DFT results

Q: What does r²SCAN+rVV10 give for Cs2(N3)Br (P4/mbm, No. 127)?
A: The bulk modulus is 19 GPa.

Task: estimate the r2SCAN meta-GGA result for the Ta-W-Ir compound Ta6W2Ir (R-3, No. 148).
Answer: bulk modulus 246 GPa

Q: What does GGA-PBE give for Al2Zr2O5S2 (I4/mmm, No. 139)?
A: The bulk modulus is 161 GPa.

Task: estimate the r²SCAN+rVV10 result for LaPdSb (F-43m).
Answer: bulk modulus 86 GPa

Task: estimate the GGA-PBE result for Ce5Fe2B6 (cerium iron boride) (R-3m, No. 166).
Answer: bulk modulus 117 GPa

Q: What does r2SCAN meta-GGA give for D03 FeCo3?
A: The bulk modulus is 204 GPa.

Q: What does r2SCAN meta-GGA give for YCr2Si2 (I4/mmm)?
A: The bulk modulus is 101 GPa.

Task: estimate the r2SCAN meta-GGA result for the Eu-Pt-Ga-Sn compound EuPtGaSn (Cmc21, No. 36).
Answer: bulk modulus 65 GPa

Task: estimate the r²SCAN+rVV10 result for GaOF (Pmmn).
Answer: bulk modulus 81 GPa

Task: estimate the GGA-PBE result for CeVO4 (I41/amd).
Answer: bulk modulus 98 GPa
Experimentally, it has a bulk modulus of 125 GPa (zircon, powder, 300 K, high-pressure synchrotron XRD).

Task: estimate the r2SCAN meta-GGA result for the Ti-Pt-Be compound TiPtBe2 (Fm-3m, No. 225).
Answer: bulk modulus 184 GPa

Q: What does r2SCAN meta-GGA give for FeCrF6 (iron chromium fluoride) (R-3, No. 148)?
A: The bulk modulus is 34 GPa.

Task: estimate the r2SCAN meta-GGA result for LaBi2O4I (P4/mmm, No. 123).
Answer: bulk modulus 66 GPa

Task: estimate the GGA-PBE result for K2NbSbO6 (Fm-3m, No. 225).
Answer: bulk modulus 160 GPa

Q: What does r²SCAN+U give for MnSeO4·H2O (C2/c)?
A: The bulk modulus is 42 GPa.

Task: estimate the r2SCAN meta-GGA result for ordered W1.5Mo0.5B (Cmmm, No. 65) (no spin).
Answer: bulk modulus 336 GPa